Calculated properties

With hybrid DFT (HSE06), we obtain for TlBa2InS4 [Ama2] a calculated direct band gap of 2.93 eV.

With DFT (PBE), we obtain for WVZr [P3m1, no. 156] a heat of formation of -0.05 eV/atom.

With DFT (r2SCAN), we obtain for Co13Ge3 [Pm-3m, no. 221] an atomic volume of 11.3 Å³/atom.

With DFT (r2SCAN), we obtain for CdCu2La2 [P4/mbm, no. 127] an atomic volume of 24.1 Å³/atom.

With r²SCAN+rVV10, we obtain for VTaH2Se4 [P-6m2, no. 187] (gap: HSE06, wavelength: 589, thickness: 500) a calculated Kane energy EP of the lowest direct interband transition of 0.10 eV.

With DFT (PBE), we obtain for Cr2CdSe4 spinel a total magnetic moment per atom of 0.86 μB per atom. Measurements on it find a saturation moment per atom of 0.86 μB (spinel, 4.2 K).

Calculations on OH2SeCl2 [P-1, no. 2] with r²SCAN+D4 yield a total magnetic moment per atom of 0.00 μB per atom.

With DFT (r2SCAN), we obtain for PdLaP [P-6m2, no. 187] an atomic volume of 21.2 Å³/atom.

Calculations on Ti3O5 [C2/m] with DFT (PBE) yield a total magnetic moment per atom of 0.00 μB per atom.

Calculations on Fe4CoZnO8 [F-43m, no. 216] (element: Fe) with PET-OMat, harmonic, on a structure that the potential relaxed and DFT didn't yield a frequency of the softest zone-centre optic mode with a machine-learning interatomic potential (negative when imaginary) of 134 cm-1, an ω_max(Γ) (MLIP, no LO-TO splitting) of 642 cm-1, a lowest vibrational wavenumber among modes that double the unit cell (machine-learned force field, negative when imaginary) of 89 cm-1, a wavenumber of the largest imaginary mode from a machine-learned force field (written as negative, 0 if absent) of 0 cm-1, a maximum phonon frequency (machine-learning potential) of 646 cm-1 and an average vibrational frequency calculated with a machine-learned force field of 341 cm-1. Experimentally, Fe4CoZnO8 (alloy, Fd-3m) has a highest zone-centre phonon of 683 cm⁻¹ (nanostructure, Raman).

With r²SCANh, we obtain for Mg2Lu5Li5O12 [P42/nmc, no. 137] a total magnetic moment per atom of 0.00 μB per atom.

With hybrid DFT (HSE06), we obtain for LiBO2 [Cmc21, no. 36] a calculated direct band gap of 7.14 eV. Experiment gives LiBO2 (P21/c) an optical gap of 7.56 eV (vacuum-UV transmission cutoff).